Crystal & Space group & Case & Method & Mean atomic volume [A^3/atom] & lab value \\
\hline
PdAu₇ & Fm3̄m, no. 225 & - & r2SCAN & 17.2 & - \\
TaTi₂InB & P4/mmm, no. 123 & - & PET-OMat-S (machine-learned potential) & 16.5 & - \\
Si & Ia-3 & -1% biaxial strain in the (111) plane & vdW-DF2 & 20.0 & unstrained Si (Ia-3): volume 18.26 Å³/atom (diffraction) \\
ZrTiZn & I4mm, no. 107 & - & r2SCAN+SOC & 18.2 & - \\
YIn₄N₅ & I4̄m2, no. 119 & - & r2SCAN+rVV10 & 16.0 & - \\
SrZnC₂N₄ & Cmcm, no. 63 & - & PBEsol & 14.1 & - \\
Mg₃ScGaO₆ & R3m, no. 160 & - & r2SCAN+D3(BJ)-ATM & 11.4 & - \\
Al₂P & P3̄m1, no. 164 & - & PBEsol & 16.6 & - \\